Computed values

monoclinic Y₂TaNbO₈ (P2) | PBEsol | hole mass (harmonic mean over directions): 1.772 m_e
beta-Ag₂Te (P2₁/c) | PBEsol | density of states within about 0.4 eV of the Fermi level: 0.140 states/eV per atom
cubic ReO₃ (Pm3̄m), +1% biaxial strain in the (110) plane | PBEsol (remark: doubtful) | density of states within about 0.2 eV of the Fermi level: 0.225 states/eV per atom
orthorhombic CoNi₂Ge₆ (Immm) | PBEsol | density: 7.579 g/cm³ | mean distance to the nearest neighbour: 2.430 Å | lattice constant a: 3.992 Å | lattice constant b: 5.630 Å | lattice constant c: 11.93 Å | mean distance from the Ge site to its 4 nearest neighbours: 2.440 Å
wurtzite CdTe, +0.8% biaxial strain in the (0001) plane | PBEsol (remark: without LO-TO splitting) | highest zone-center phonon frequency: 144 cm-1; vs observed: unstrained CdTe (F-43m): highest zone-centre phonon 141 cm⁻¹ (Raman scattering)
trigonal Sn₄CuAu₃ (P3̄m1) | rSCAN | volume: 21.8 Å³/atom
monoclinic Ag₂CuIn₃Sn₂ (Pm) | SevenNet-0 (machine-learned potential) (remark: doubtful: it relaxed to a cell whose proportions differ from the given one's by over 8%) | volume: 22.9 Å³/atom
PtAuCu2Zn4 (Pmmm) | PBE | formation energy: -0.26 eV/atom
hexagonal Nb₂S₃Se (P6̄m2), P-6m2 order with 20% unlike pairs | PBE+D3(BJ) | energy relative to the P-6m2 order with 15% unlike pairs: -4.019 meV/atom
monoclinic In₆As₅Sb (Cm) | PBEsol | formation energy: -0.16 eV/atom
trigonal Si₂GeSn (P3m1), -4.5% biaxial strain in the (0001) plane | r2SCAN | volume: 22.5 Å³/atom
HfWO4 (P4/mmm) | PBE | density: 11.26 g/cm³ | mean distance to the nearest neighbour: 2.154 Å | lattice constant a: 3.574 Å | lattice constant c: 4.923 Å | mean distance from the W site to its 4 nearest neighbours: 2.147 Å